First-principles data

PBEsol predicts that Al$_3$Co$_2$Pd (P4/mmm, No. 123) (remark: without LO-TO splitting) has a highest-frequency Γ mode without LO–TO splitting of 387 1/cm.

PBEsol+D3(BJ) gives As$_2$MgSr$_2$ (Cmc2$_1$, No. 36) (remark: doubtful: it includes the strain energy of another functional's geometry) a ΔH$_f$ of -1.09 eV per atom.

PBEsol predicts that wurtzite ZnO (P63mc) (+2% uniaxial strain along [11-20]) has a strain energy of 1.663 meV atom⁻¹ and a σ (uniaxial, tension positive) of 2.278 GPa.

PET-OMAD-S (machine-learned potential) gives Au$_2$SbSe (Cm, No. 8) a highest zone-center phonon frequency of the computed cell of 152.6 1/cm.

PBEsol gives Mn5S2Te3 (R3m) (remark: not the ground state) a ΔH$_f$ of -0.02 eV per atom.

revTPSS predicts that CuMgRuSc (F$\bar{4}$3m, No. 216) has a V/N of 15.6 Å3/atom.

PBEsol predicts that Au$_2$ClCsHRb$_3$ (Pm, No. 6) (remark: doubtful) has a hole effective mass (harmonic mean over directions) of 0.963 m_e.

PBEsol gives WGe2 (P6222) (on the lattice of CrGe2) a lowest optical phonon frequency at Γ (imaginary shown as negative) of 121.7 1/cm.

PET-OMAD-S+D3(BJ) (machine-learned potential) gives scandium vanadate (P2/c, No. 13) (remark: without LO-TO splitting) a highest-frequency Γ mode without LO–TO splitting of 850 1/cm. Experimentally, ScVO4 (I41/a) has a highest zone-centre phonon of 826.1 cm⁻¹ (powder, Raman).

HSE06 predicts that BeCl$_4$Li$_2$ (I$\bar{4}$2m, No. 121) (at the lattice parameters of BeLi$_2$Br$_4$) has a calculated minimum direct band gap of 7.008 eV.

r2SCAN+SOC gives MoZr$_5$ (C2/m, No. 12) a DOS near E$_F$ (about ±0.2 eV) of 1.221 states/eV per atom.

M06 gives K2CdSiS3Te (Cm) (on the lattice of Ag2CdSiS3Te) a calculated minimum direct band gap of 2.982 eV.